Calculated properties

When SiC [R3m] is calculated with LDA (remark: doubtful: it includes the strain energy of another functional's geometry), the formation energy is 0.3 eV per atom. In the lab, SiC (β, cubic, F-43m) shows a formation enthalpy of -65.3 kJ/mol (298 K).
When ordered Ga0.5Al0.5N [P3m1] is calculated with LDA (remark: doubtful: it includes the strain energy of another functional's geometry), the formation energy is -1.2 eV per atom.
We ran PBE on B2Hf3 [P63/mmc] and found that its formation energy is -0.3 eV per atom.
We ran PBE on FeMoPBi [P3m1] (remark: doubtful: it includes the strain energy of another functional's geometry) and found that its formation energy is 0.0 eV per atom.
We ran PET-OMAD-S (machine-learned potential) on BN2Sc [P3m1] and found that its formation energy is -0.8 eV per atom.
We ran MACE-MPA-0 (machine-learned potential) on zirconium diselenide (ZrSe2) [P42/nmc] and found that its formation energy is -1.1 eV per atom.
When LiO8Ti4Tl [F-43m] is calculated with PBE, the formation energy is -2.5 eV per atom.
We ran r²SCAN on HfSi6W2 [C222] and found that its formation energy is -0.3 eV per atom.
When HfNa2O4Zn [C2/m] is calculated with PBEsol, the formation energy is -2.3 eV per atom.
We ran vdW-DF-cx on paraelectric lithium niobate (remark: doubtful: it includes the strain energy of another functional's geometry) and found that its formation energy is -2.7 eV per atom. As measured, LiNbO3 (rhombohedral, R3c) has a formation enthalpy of -1342 kJ/mol (powder, 298 K, oxide melt solution calorimetry with thermochemical cycle).
When HfSiO4 [Cmmm] is calculated with PBE, the formation energy is -2.9 eV per atom. Experiment gives HfSiO4 (I41/amd) a formation enthalpy of -2050 kJ/mol (powder, 298 K, drop solution calorimetry).
We ran PBEsol on I6Na2PbSn [P4/m] (remark: doubtful: it includes the strain energy of another functional's geometry) and found that its formation energy is -0.9 eV per atom.
When CGe2O6 [C222] is calculated with SevenNet-l3i5 (machine-learned potential), the formation energy is -1.3 eV per atom.
We ran PBE on HfN4Si2 [I-42d] (remark: doubtful) and found that its formation energy is -1.1 eV per atom.
We ran PBE on Co2Ge2NiPtSi2 [I4mm] (remark: doubtful: it includes the strain energy of another functional's geometry) and found that its formation energy is -0.2 eV per atom.
We ran SevenNet-0 (machine-learned potential) on ordered In0.25Ga0.75P [Amm2] and found that its formation energy is -0.4 eV per atom.
When Cu2Ga2SSe3 [C2] is calculated with LDA, the formation energy is -0.5 eV per atom.
When K2NaAlAs2 [Ibam] is calculated with PBE, the formation energy is -0.6 eV per atom.
We ran PBEsol on AuLiTe [Cmcm] and found that its formation energy is -0.4 eV per atom.
When GeO7SiY2 [Cm] is calculated with PBEsol, the formation energy is -3.0 eV per atom.
We ran LDA on B5InN6 [Amm2] (remark: doubtful: it includes the strain energy of another functional's geometry) and found that its formation energy is -0.9 eV per atom.
We ran MS2 on P4Si3 [Fd-3m] and found that its formation energy is 0.0 eV per atom.
We ran r²SCAN on Au2MoO6Ti [P4/mmm] and found that its formation energy is -1.4 eV per atom.
We ran SevenNet-l3i5 (machine-learned potential) on Mo3Se2SnTe6 [Cm] (remark: doubtful: it includes the strain energy of another functional's geometry) and found that its formation energy is -0.2 eV per atom.
We ran PBE+D3(BJ) on TaWS4 [P2/m] and found that its formation energy is -0.9 eV per atom.
We ran MS2 on anatase hafnium oxide [I41/amd] (remark: doubtful: it includes the strain energy of another functional's geometry) and found that its formation energy is -3.7 eV per atom. Experiment gives HfO2 (P21/c) a formation enthalpy of -1145 kJ/mol (298 K, Barin thermochemical tables).
When ThCr2Si2-type Co2LaP2 [I4/mmm] is calculated with PBE (remark: doubtful: it includes the strain energy of another functional's geometry), the formation energy is -1.0 eV per atom.
We ran PBE on lithium hexafluoromanganate(IV) (Li2MnF6) [P-31m] (remark: doubtful: it includes the strain energy of another functional's geometry) and found that its formation energy is -2.6 eV per atom.
We ran PBE+U on Sr2Cu2VO5 [Immm] and found that its formation energy is -2.0 eV per atom.
When Rb2TaCl6 [Fm-3m] is calculated with PET-OMat-S (machine-learned potential), the formation energy is -1.8 eV per atom. As measured, Rb2TaCl6 (phase not stated) has a formation enthalpy of -1669 kJ/mol (single crystal, 298 K).
When CoFe8Mn3 [R32] is calculated with PBEsol, the formation energy is 0.0 eV per atom.
We ran PET-OMat-S (machine-learned potential) on Mn2ReSn [Fm-3m] and found that its formation energy is 0.3 eV per atom.